RhCu2Al3 [P-3m1] was studied in r²SCAN, where its ρλ product along [001] equals 16.73 10⁻¹⁶ Ω m².
InGa$_6$As$_5$Sb$_2$ [Imm2] ((001) in-plane biaxial strain of +1%) was studied in HSE06, where its calculated minimum direct band gap equals 0.497 eV.
Zr$_3$Ti$_3$Ge$_2$Sb [P$\bar{6}$2m] was studied in PBEsol, where its calculated energy band gap equals 0.0 eV.
Within PET-OMAD-S (machine-learned potential), Pt$_2$CuAl [Fm$\bar{3}$m] is found to have a min. optical phonon freq. at Γ (imag. as negative) of 112.0 cm⁻¹.
Nb3W5 [Im-3m] was studied in PET-OMat-S (machine-learned potential), where its min. optical phonon freq. at Γ (imag. as negative) equals 133.7 cm⁻¹.
TiSi$_5$C$_6$ [P3m1] was studied in GFN1-xTB (tight binding), where its min. optical phonon freq. at Γ (imag. as negative) equals 90.29 cm⁻¹.
Within PET-OMat-S (machine-learned potential), KVF$_2$Cl$_2$ [P4/mmm] is found to have an arithmetic mean of the Voigt and Reuss shear moduli of 21.69 GPa, a Hill-averaged Young's modulus of 55.87 GPa, an elastic constant C$_{11}$ of 125.7 GPa, an elastic constant C$_{12}$ of 14.79 GPa, an elastic constant C$_{13}$ of 14.84 GPa and an elastic constant C$_{33}$ of 69.57 GPa.
Within r²SCAN, V5Pb [Cmmm] is found to have an electronic density of states near the Fermi level (within about 0.2 eV) of 0.861 states/eV per atom.
CdP2 [Pna21] (-1.2% biaxial strain in the (001) plane) was studied in PET-OMat-S (machine-learned potential) (remark: without LO-TO splitting), where its highest optical phonon frequency at Γ equals 454 cm⁻¹. When unstrained CdP2 (P43212) is measured, the highest zone-centre phonon is 465.7 cm⁻¹ (single crystal, infrared reflectance).
Within HSE06, LuTi$_2$Al$_4$ [I4/mmm] is found to have a calculated energy band gap of 0.0 eV.
SnGe$_2$SiO$_8$ [P$\bar{4}$] was studied in HSE06, where its cell volume per atom equals 17 A^3/atom.
ZrMoN$_2$ [Pmmn] was studied in PBEsol, where its electronic density of states near the Fermi level (within about 0.2 eV) equals 0.533 states/eV per atom.